r2SCAN+rVV10 gives LuAuSn [P-6m2] (spin polarisation off) an enthalpy of formation of -0.77 eV per atom.

r2SCAN+rVV10 predicts that BaIn2O4 [Pnma] has a density of 7.28 g cm⁻³, a decomposition energy ΔE_d (compound minus competing phases) of -32 meV/atom and a cohesive energy E_c of 4.95 eV per atom.

r²SCAN gives LaYCu4H [P-6m2] an enthalpy of formation of -0.21 eV per atom.

r²SCAN gives BaCaTi2O6 [R3m] an enthalpy of formation of -3.39 eV per atom.

r²SCAN predicts that KNaLi4O3 [I4mm] has a magnetization M of 0.00 μB per atom.

r2SCAN predicts that a solid solution of 10 mol% MoS2 in WS2, Nb-doped at a level of 10^20.55 cm⁻³, grown under hydrogen (10^−2 bar, 1100 °C, anion share 0.85) and thermally annealed at 500 °C (remark: hydrogen from H2 or its compound with the anion, whichever gives it the lower chemical potential; an upper limit) has a log10 of the compensating charge density in cm⁻³ of 12.

r2SCAN+rVV10 predicts that rhombohedral aluminium fluoride has an atomic volume of 10.4 Å3/atom. As measured, AlF3 (R-3c) has a volume of 10.92 Å³/atom (diffraction).

r2SCAN+rVV10 predicts that Li2SrSnS4 [I-42m] has a calculated band gap E_g of 2.95 eV. Experimentally, Li2SrSnS4 (I-42m) has a band gap of 3.1 eV (powder, optical absorption edge).

r²SCAN predicts that KScCl2F2 [P4/mmm] has a shear modulus of elasticity of 22 GPa and an elastic modulus of 57 GPa.

r²SCAN gives Sc2ZrNbN4 [P4/mmm] a bulk modulus K of 255 GPa.

r2SCAN+rVV10 predicts that TlBi(PO4)2 [C2/m] has a magnetization M of 0.00 μB per atom.

HSE predicts that Li2SeO4 [Fddd] has a calculated band gap E_g of 5.94 eV.